Calculated properties

With GGA-PBE, we obtain for Hf2SnSiO8 (I-4m2) (-2.4% uniaxial strain along [110]) an avg. transverse strain εT of 0.891 %.
Calculations on Li2HCl (R-3m) (uniaxial [1-100] strain of +2%) with GGA-PBEsol yield a static dielectric constant ε0 of 18.
With PET-OMAD-S (machine-learned potential), we obtain for the Zr-Cd compound Zr2Cd (I4/mmm) (remark: without LO-TO splitting) an ω_max(Γ) of 167 cm-1.
With GGA-PBE, we obtain for the W-Nb compound W3Nb (P2/m) a DOS within ~0.2 eV of EF of 0.382 states/eV per atom and a Fermi-surface average of vF of 7.506 10⁵ m/s.
With rSCAN, we obtain for AlBN2 (P-6m2) a calculated Eg^dir of 2.913 eV.
Calculations on Mg2CdZn5Se8 (R3m) with GGA-PBE yield a ΔHf of -0.8 eV per atom.
With GGA-PBE, we obtain for SiO2 (silica) (Pna21) (uniaxial [001] strain of -3%) a length of lattice vector a of 5.161 Å, a b-axis length of 7.120 Å, a lattice parameter c of 4.944 Å, a ρ_calc of 2.197 g/cc, a ⟨dNN⟩ of 1.625 Å and a minimum first-shell distance around O of 1.625 Å. When unstrained SiO2 (phase not stated) is measured, the density is 2.6 g/cm³ (298 K).
Calculations on In2AlP2As (I-4m2) with GFN1-xTB (tight binding) yield a V/N of 25 Å³/atom.
With GGA-PBE, we obtain for ZrPtSi2 (zirconium platinum silicide) (Pmn21) ((010) plane strained biaxially by +1.2%) a distance from zirconium to the furthest atom in its first coordination sphere of 3.576 Å and an out-of-plane strain ε⊥ for the (010) orientation of -1.230 %.
Calculations on PaN (protactinium nitride) (P63mc) with GGA-PBEsol yield a longitudinal wave velocity of the polycrystalline aggregate of 4.170 km s⁻¹, a transverse elastic wave velocity in the polycrystal of 1.935 km s⁻¹ and a θD from elastic constants of 248.5 K.
Calculations on a 2D slab of MoS2 (molybdenum disulfide) with PET-OMat-S (machine-learned potential) yield a max. Γ phonon freq. (computed cell) of 432.1 cm-1.
With r2SCAN+D4, we obtain for tetragonal BiOCl (P4/nmm) (-2% uniaxial strain along [001]) an energy difference ΔE with respect to the unstrained lattice of 1.210 meV atom⁻¹ and a tension-positive uniaxial stress of -0.889 GPa.
With GGA-PBEsol, we obtain for PbCdSe2 (lead cadmium selenide) (R-3m) (+3% biaxial (0001) strain at constant perpendicular cell length) an energy difference ΔE with respect to the unstrained lattice of 17.46 meV atom⁻¹ and a direction-averaged in-plane stress σip (positive for tension) of 3.610 GPa.
Calculations on a 2D slab of WReSSe3 with RPBE+SOC (remark: doubtful) yield an electron work function of 4.0 eV.
Calculations on YTaP2Cl2 (P-6m2) (at the lattice parameters of ScTaP2Cl2) with DFT-LDA yield a DOS within ~0.2 eV of EF of 0.627 states/eV per atom.
Calculations on W2S3Se (P3m1) with GFN1-xTB (tight binding) yield a V/N of 17 Å³/atom.
With GGA-PBE, we obtain for Sc2AlN3 (scandium aluminum nitride) (C2/m) a V/N of 11 Å³/atom.
Calculations on 2H-silicon carbide (P63mc) ((0001) plane strained biaxially by -0.75%) with PBE0 yield a calculated Eg^dir of 5.866 eV. Measurements on unstrained SiC (3C, F-43m) find a smallest direct gap of 6.0 eV (298 K).
Calculations on CdZnSSe (R3m) (+1% biaxial strain in the (0001) plane) with Stillinger-Weber (force field) yield a lowest zone-center optical phonon frequency (negative if imaginary) of 93.30 cm-1.
With MACE-MPA-0 (machine-learned potential), we obtain for cubic aluminum arsenide (uniaxial [111] strain of -1.5%) (remark: without LO-TO splitting) an ω_max(Γ) of 335 cm-1. In experiments on unstrained AlAs (zinc blende, F-43m), the highest zone-centre phonon is 363 cm⁻¹ (Raman).
Calculations on the Nb-Ir-Al compound NbIrAl2 (I-4m2) with MACE-MPA-0 (machine-learned potential) yield a GH of 54.43 GPa, a VRH-averaged elastic modulus E of 148.4 GPa, an elastic stiffness c11 of 218.3 GPa, an elastic stiffness c12 of 162.6 GPa, an elastic stiffness c13 of 155.4 GPa and an elastic stiffness c33 of 249.4 GPa.
With GGA-PBE, we obtain for zinc-blende tin carbide (F-43m) a ρ_calc of 6.594 g/cc, a ⟨dNN⟩ of 2.203 Å, a length of lattice vector a of 5.087 Å and a smallest separation between any tin atom and another atom of 2.203 Å.
Calculations on HfTiV2O8 (hafnium titanium vanadium oxide) (Pm) ((001) plane strained biaxially by -1%) with GGA-PBEsol yield a DOS within ~0.4 eV of EF of 0.223 states/eV per atom, a spin polarization ratio near the Fermi energy of 76.28 % and a highest spin moment of any atom of 1.020 μB.
With DFT-LDA, we obtain for GaAl2P3 (gallium aluminum phosphide) (P3m1) ((0001) plane strained biaxially by -0.8%) an out-of-plane strain ε⊥ for the (0001) orientation of 0.434 %.
With GGA-PBE, we obtain for a sheet of TaSSe a DOS within ~0.2 eV of EF of 0.806 states/eV per atom.
With GGA-PBE, we obtain for Ga5P2As3 (I-4m2) ((001) plane strained biaxially by -2.4%) a V/N of 22 Å³/atom.
With PBE+D3, we obtain for CdSr3F8 (C2/m) a me* of 0.67 m_0.
Calculations on Al3AsS3 (R3m) with r²SCAN yield a V/N of 20 Å³/atom.
With GGA-PBE, we obtain for Pt6GeSi2 (P-62m) (-1% uniaxial strain along [11-20]) a DOS within ~0.2 eV of EF of 0.210 states/eV per atom.
Calculations on L10 NiCu (-2.4% biaxial (001) strain at constant perpendicular cell length) with r²SCAN (remark: doubtful) yield a DOS within ~0.2 eV of EF of 0.944 states/eV per atom.
With SevenNet-l3i5 (machine-learned potential), we obtain for MgCd2Hg3S6 (magnesium cadmium mercury sulfide) (P3m1) a V/N of 26 Å³/atom.
With r²SCAN, we obtain for orthorhombic zinc silicon nitride (Pna21) ((010) plane strained biaxially by +0.8%) an energy difference ΔE with respect to the unstrained lattice of 1.688 meV atom⁻¹ and a direction-averaged in-plane stress σip (positive for tension) of 3.358 GPa.